Calculations on ordered Mg0.25Hg0.75S0.5Te0.5 (space group #160) (-1% biaxial strain in the (0001) plane) with r2SCAN yield a volume of 29.8 Å³ per atom.
With PBEsol, we obtain for Ta2W2Ru (space group Fmmm) a volume of 16.0 Å³ per atom.
With HSE06, we obtain for TaLaPbSrO6 (space group #8) a volume of 15.3 Å³ per atom.
With LDA, we obtain for BiInS2 (space group R3m) a volume of 24.7 Å³ per atom.
With PBEsol, we obtain for TiNb3CN2 (space group #44) a volume of 11.7 Å³ per atom.
Calculations on Sn2Ti3S5Se5 (space group #156) with rVV10 yield a volume of 22.9 Å³ per atom.
With PBEsol, we obtain for Fe5Mn (space group #216) (at 5 GPa) a volume of 11.3 Å³ per atom.
Calculations on Pd2Nb (space group #71) (at 6 GPa) with r²SCAN+SOC yield a volume of 15.2 Å³ per atom.
With HSE06, we obtain for Cs3Li3Sb2 (space group R-3m) a volume of 39.9 Å³ per atom.
With PBEsol, we obtain for InCu4Sr (space group #216) a volume of 16.1 Å³ per atom.
Calculations on ZnPd2Sc3 (space group #123) with r2SCAN yield a volume of 18.1 Å³ per atom.
With PBEsol, we obtain for In2NiAg3 (space group #6) a volume of 17.0 Å³ per atom.
Calculations on SnPtCa (space group #129) with HSE06 yield a volume of 24.6 Å³ per atom.
With LDA, we obtain for SnPbTe2 (space group #160) (+1.2% uniaxial strain along [1-100]) a volume of 32.6 Å³ per atom.
With r2SCAN, we obtain for In2PN (space group #115) a volume of 20.2 Å³ per atom.
Calculations on AuKC2 (space group #131) (-1.2% biaxial strain in the (001) plane) with r²SCAN+rVV10 yield a volume of 23.2 Å³ per atom.
With SevenNet-l3i5 (machine-learned potential), we obtain for GaCd2CuSe4 (space group #82) (-3.6% biaxial strain in the (110) plane) a volume of 25.1 Å³ per atom.
With r2SCAN, we obtain for LaLuCu2O2Se2 (space group P4mm) (+2% biaxial strain in the (100) plane) a volume of 17.4 Å³ per atom.
Calculations on RbLiCaTe2 (space group I-4m2) with PBEsol yield a volume of 35.5 Å³ per atom.
Calculations on Sr2SeH2 (space group #139) with PET-OMat-S (machine-learned potential) yield a volume of 20.5 Å³ per atom.
Calculations on As3AlN3P (space group #156) with PBEsol yield a volume of 16.8 Å³ per atom.
With LC-ωPBE, we obtain for ordered Cd0.4Hg0.4Zn0.2Se (space group #8) a volume of 26.5 Å³ per atom.
With r2SCAN, we obtain for In3GaP3As (space group Cm) a volume of 24.9 Å³ per atom.
With PET-OMAD-S (machine-learned potential), we obtain for AlIn4N2As3 (space group #160) a volume of 21.5 Å³ per atom.
Calculations on TaVSn (space group Imma) with HSE06 yield a volume of 17.3 Å³ per atom.
With r2SCAN, we obtain for K2CsTeH (space group #123) a volume of 34.9 Å³ per atom.
With PBEsol, we obtain for Zn2Sc3Ge (space group #164) a volume of 17.9 Å³ per atom.
With SevenNet-0 (machine-learned potential), we obtain for Sc6Mg2CO (space group #225) a volume of 18.4 Å³ per atom.
With r²SCAN+D3(BJ), we obtain for LN-type zinc metastannate a volume of 11.1 Å³ per atom.
With PBEsol, we obtain for Pb2Cd3S3Te2 (space group R3m) a volume of 31.6 Å³ per atom.
With HSE06+D3(BJ), we obtain for selenium (space group #12) (at 1 GPa) a volume of 25.4 Å³ per atom. Experimentally, Se (P21/c) at ambient pressure has a volume of 29.25 Å³/atom (150 K, diffraction).
With PET-OMAD-S (machine-learned potential), we obtain for Mg2SeTe (space group P3m1) (at 6 GPa) a volume of 26.2 Å³ per atom.